Computed values

crystal, symmetry, system, functional, remark, result, measured
HfZr4, I4/m, -, DFT-HSE06, without LO-TO splitting, top zone-centre optical mode 150 1/cm, -
GeHfO₈Ti₂, "P2/m, #10", -, DFT-PBEsol, -, elastic Debye temperature θD 642.5 K, -
monocalcium aluminate (CaAl₂O₄), "P2₁/m, #11", +1.6% biaxial strain in the (001) plane, DFT-HSE06, -, theoretical band gap Eg 6.9 eV, -
K2AcLaSe4, P2/m, on the lattice of K2AcLaS4, DFT-r2SCAN, -, low-frequency dielectric constant 10, -
InPd2Cu, Fm-3m, -, MACE-MPA-0 (machine-learned potential), -, softest optical mode frequency at q = 0 (negative if unstable) 113.8 1/cm, -
silver aluminate (AgAlO₂), "I4̄2d, #122", -, MACE-MPA-0 (machine-learned potential), -, average volume per atom 13 Å^3/atom, AgAlO2 (P63/mmc): volume = 11.09 Å³/atom (diffraction)
CHf₃N₃Zr, "P4/mmm, #123", -, DFT-HSE06, -, average DOS within approximately ±0.2 eV of the Fermi level 0.238 states/eV per atom, -
GeMoSi, "I4mm, #107", -, DFT-PBEsol, -, bulk modulus 198 GPa, -
L12 Al₃Y, "Pm3̄m, #221", -, WC, -, average volume per atom 19 Å^3/atom, -
Cs2KTlF4, Cm, -, DFT-r2SCAN, -, mh* (harmonic average over directions) 1.122 m0; maximum zone-centre vibrational frequency of the computational cell 217.9 1/cm; mixing energy relative to Cs₃TlF₄ and K₃TlF₄ in the R3m structure 31.10 meV per atom, -
BiRb₂Te₄Y, "P2/m, #10", -, DFT-HSE06, -, theoretical Eg (direct) 2.224 eV, -
magnesium acetylide (MgC₂), "P4₂/mnm, #136", -, GW (G₀W₀@r2SCAN), -, theoretical band gap Eg 4.5 eV, -
AlInSc₄, "P6̄m2, #187", -, DFT-r2SCAN, -, average volume per atom 22 Å^3/atom, -
Ag₂AlGaSSe₃, "P1, #1", -, PET-OMAD-S (machine-learned potential), -, modulus of rigidity (Hill average) 17.33 GPa; Young's modulus E in the Hill approximation 46.84 GPa; Poisson's ratio (Voigt–Reuss–Hill average) 0.352; vL (polycrystal) 3.819 km/s; transverse wave speed cT in a polycrystalline solid 1.826 km/s; elastic Debye temperature θD 214.3 K, -
SrPdH2, R-3m, on the lattice of BaPdH2, BEEF-vdW, without LO-TO splitting, top zone-centre optical mode 1687 1/cm, -
Al₄IrLa₂Pd, "Amm2, #38", -, vdW-DF-cx, -, average DOS within approximately ±0.2 eV of the Fermi level 0.751 states/eV per atom, -